Calculated properties

[PBEsol] Fe4SnSi3 (space group R3): density of states N(E) averaged over approximately EF ± 0.2 eV = 0.882 states/eV per atom, spin polarization P close to the Fermi level = -64.79 %, highest spin magnetic moment among all atomic sites = 1.370 Bohr magnetons
[PBEsol] SiGe (space group P3m1): mean atomic volume = 21.4 Å3/atom
[RPBE] Cu5NiSn2 (space group Amm2): total DOS at the Fermi energy = 0.383 states/eV per atom
[r2SCAN] Si2GeN4 (space group P1), -0.5% uniaxial strain along [010]: softest optical mode frequency at q = 0 (negative if unstable) = 152.4 1/cm, mean clamped-ion dielectric constant = 4.256, polarization-averaged long-wavelength refractive index = 2.063
[r2SCAN] MoP (space group P-6m2): mean atomic volume = 14.4 Å3/atom [experiment: volume = 14.35 Å³/atom (diffraction)]
[r²SCAN+D4] Al4P3As (space group Amm2): low-frequency dielectric constant = 9.6
[PET-MAD-S 1.6 (machine-learned potential)] LuNaSSe (space group I41md): mean atomic volume = 22.4 Å3/atom
[PBE] ZrTiO4 (zirconium titanium oxide) (space group P21/m), at 2.5 GPa: longest O bond length in the first coordination shell = 2.143 Å, volume change = -1.883 %
[HSE06@PBE] c-Na3SbS4: theoretical energy band gap = 3.06 eV
[r2SCAN] baddeleyite-type TiO2, +3% shear strain between [001] and [010]: mean nearest-neighbor separation = 1.914 Å, minimum first-shell coordination distance d_min of Ti = 1.873 Å, longest Ti bond length in the first coordination shell = 2.253 Å
[PBEsol] TiMoSi4 (space group F222): enthalpy of formation = -0.61 eV atom⁻¹
[LDA (VWN)] InWO3 (indium tungsten oxide) (space group Pm-3m), started as Pm-3m (remark: doubtful): density of states N(E) averaged over approximately EF ± 0.4 eV = 0.245 states/eV per atom
[r²SCAN+D3(BJ)] wurtzite AlN (space group P63mc), +0.75% biaxial strain in the (0001) plane: mean atomic volume = 10.4 Å3/atom [experiment: unstrained AlN (P63mc): volume = 10.43 Å³/atom (diffraction)]
[r2SCAN] MgFeAu intermetallic (space group Amm2), at 5 GPa: mean atomic volume = 15.3 Å3/atom
[MACE-MPA-0+D3(BJ) (machine-learned potential)] TiSn2S5Se (space group P3m1) (remark: without LO-TO splitting): highest phonon wavenumber at q = 0 (without LO–TO splitting) = 359 1/cm
[PBEsol] SnSb (space group Pmna), -3% biaxial strain in the (001) plane, other dimensions held (remark: doubtful: the k-mesh, or the interpolation on it, may be too coarse): density of states N(E) averaged over approximately EF ± 0.2 eV = 0.509 states/eV per atom